Computed values

* PdTeO₃ (P2₁/m, no. 11): PBEsol calculated band gap 0.5 eV
* AcBr₂I (Cmcm, no. 63), +3% uniaxial strain along [010], other dimensions held: PBE0 calculated band gap 4.5 eV
* CdHgS₂ (I-42d, no. 122), +0.5% biaxial strain in the (100) plane: r²SCAN calculated band gap 0.6 eV
* TaWS₂Se₂ (P3m1, no. 156), +3% biaxial strain in the (0001) plane, other dimensions held: HSE06+D3(BJ) calculated band gap 0.0 eV
* TaNbMo₃ (R3m, no. 160): OFR2 calculated band gap 0.0 eV
* Ga₃NSbAs (Cc, no. 9): AM05 calculated band gap 0.0 eV
* titanium nitride (TiN) (P6₃/mmc, no. 194), started as NiAs type: SCAN calculated band gap 0.0 eV [lab value: TiN (phase not stated): band gap 0 eV (metallic, no gap)]
* CsHO (Cmc2₁, no. 36), on the lattice of RbHO: mBEEF calculated band gap 4.6 eV
* SrMgAl₄ (P6/mmm, no. 191), +1% uniaxial strain along [11-20]: vdW-DF-cx calculated band gap 0.0 eV
* costibite CoSbS (Pmn21): r²SCAN calculated band gap 0.0 eV [lab value: CoSbS (pararammelsbergite type, Pbca): band gap 0.5 eV (thermal gap, from data above 600 K, resistivity vs temperature)]
* CdZnAl₄O₈ (F-43m, no. 216): PBEsol calculated band gap 3.2 eV
* W₂Mo₂Te₃S₃Se₂ (Pm, no. 6): r²SCAN+rVV10 calculated band gap 0.8 eV
* M'-type yttrium tantalate, -1% biaxial strain in the (010) plane: HSE06 calculated band gap 5.7 eV [lab value: YTaO4 (P2/c): optical gap 5.1 eV (at an unstated temperature, from absorption and luminescence, on a powder)]
* CdSiP2 (I-42d), at 0.5 GPa: GW (G₀W₀@HSE06) calculated band gap 2.0 eV [lab value: CdSiP2 (chalcopyrite, I-42d) at ambient pressure: band gap 2.1 eV (77 K, pseudodirect)]
* Sr₂ScO₃Cl (P4/nmm, no. 129), +3% uniaxial strain along [110], other dimensions held: HSE06 calculated band gap 5.4 eV
* Na₂LiRhH₆ (P-3m1, no. 164): r²SCAN calculated band gap 3.3 eV
* cubic perovskite cesium calcium bromide, +1% uniaxial strain along [001], other dimensions held: PBE0 calculated band gap 6.4 eV
* sphalerite (zinc sulfide): LDA calculated band gap 2.1 eV [lab value: band gap 3.7 eV (zinc blende)]
* MoTi5N6 (P4/mmm), on the lattice of ZrTi5N6: r²SCAN calculated band gap 0.0 eV
* ZrNbSi₂Sb₂ (P4mm, no. 99): PBEsol+DMFT calculated band gap 0.0 eV
* Bi₂OS₂ (P4/nmm, no. 129), +3% biaxial strain in the (001) plane, other dimensions held: DSH+SOC calculated band gap 0.7 eV [lab value: unstrained Bi2OS2 (tetragonal layered, CeOBiS2 type, P4/nmm): band gap 0.99 eV (powder, diffuse reflectance)]
* GaAl2P2As (I-4m2): HSE06 calculated band gap 2.2 eV
* InSiTe₃ (P-31m, no. 162): HSE06 calculated band gap 1.0 eV
* In3As2 (P-3m1): r²SCAN+SOC calculated band gap 0.0 eV
* In₄AlSb₅ (R3m, no. 160): GW (G₀W₀@r²SCAN) calculated band gap 0.7 eV
* ScSb3Se2Te4 (R3m): PBE0 calculated band gap 1.0 eV
* TaPd₅ (Cmmm, no. 65), +2.4% biaxial strain in the (010) plane: rev-vdW-DF2 calculated band gap 0.0 eV
* HfPt₂Ag (I4/mmm, no. 139): HSEsol calculated band gap 0.0 eV
* RbKSr₂Sb₂ (P4mm, no. 99): PBEsol calculated band gap 1.1 eV
* CsKSb₂SSe₃ (P1, no. 1), -1.5% biaxial strain in the (001) plane: CAM-B3LYP calculated band gap 4.8 eV
* ScTl2InCl6 (R3), +1.5% uniaxial strain along [1-100]: HSE06 calculated band gap 3.7 eV
* geikielite (magnesium titanate): HSE06 calculated band gap 5.2 eV [lab value: band gap 3.7 eV (geikielite)]